Q: What does SevenNet-0 (machine-learned potential) give for Ni6ZrHfB in P4mm?
A: The B_0 is 196 GPa.

Q: What does HSEsol give for ZnSn2O3 in P4/nmm (under an applied pressure of 1 GPa) (remark: doubtful: the step to a band edge, which was taken from another method's bands, may not hold here)?
A: The calculated band-gap energy is 0.00 eV.

Task: estimate the r2SCAN meta-GGA result for wurtzite indium monoantimonide in P63mc.
Answer: B_0 42 GPa
Experimentally, InSb (F-43m) has a bulk modulus of 48.1 GPa (single crystal, 0 K, ultrasonic pulses).

Task: estimate the GGA-PBE result for HfTiGe2O8 in I-4 (on the lattice of HfZrGe2O8).
Answer: mean nearest-neighbor separation 1.871 Å and mean distance d_avg of the 8 nearest atoms from the Ti site 2.176 Å